Simulation summary

Sn<sub>3</sub>HfF<sub>10</sub> in Pmmm, no. 47; SevenNet-0 (machine-learned potential); volume per atom: 13.9 Å3/atom
β-Si<sub>3</sub>N<sub>4</sub>; PET-OMAD-S (machine-learned potential); volume per atom: 10.5 Å3/atom; vs lab value: volume = 10.39 Å³/atom (200 K, diffraction)
ScBN<sub>2</sub> in P-6m2, no. 187; vdW-DF2; volume per atom: 16.3 Å3/atom
HfSiO<sub>4</sub> in I-4m2, no. 119; MACE-MPA-0 (machine-learned potential); volume per atom: 11.5 Å3/atom; vs lab value: HfSiO4 (I41/amd): volume = 10.73 Å³/atom (diffraction)
ordered MoS<sub>1.5</sub>Se<sub>0.5</sub> in Cm, no. 8; GFN1-xTB (tight binding) (remark: doubtful: it relaxed to a cell whose proportions differ from the given one's by over 8%); volume per atom: 18.2 Å3/atom
face-centered cubic W; EAM (force field); volume per atom: 17.5 Å3/atom; vs lab value: W (Im-3m): volume = 15.85 Å³/atom (diffraction)
hexagonal ZnS, (10-10) plane strained biaxially by -1%; DFT-PBE; volume per atom: 20.0 Å3/atom; vs lab value: unstrained ZnS (P63mc): volume = 19.81 Å³/atom (diffraction)
CrFeB<sub>2</sub> in I4<sub>1</sub>md, no. 109, +1% uniaxial deformation along [110]; SevenNet-l3i5 (machine-learned potential); volume per atom: 8.3 Å3/atom
Ti2W2Co5Ni in P4/mmm; DFT-PBE; volume per atom: 12.9 Å3/atom
InScZnO<sub>4</sub> in R3m, no. 160; DFT-PBEsol; volume per atom: 12.6 Å3/atom
Sn<sub>3</sub>N<sub>4</sub> in I-43d, no. 220; DFT-PBEsol; volume per atom: 14.6 Å3/atom
RbPb<sub>2</sub>I<sub>5</sub> in I4/mcm, no. 140, at 2 GPa; PET-MAD-S 1.6 (machine-learned potential); volume per atom: 36.5 Å3/atom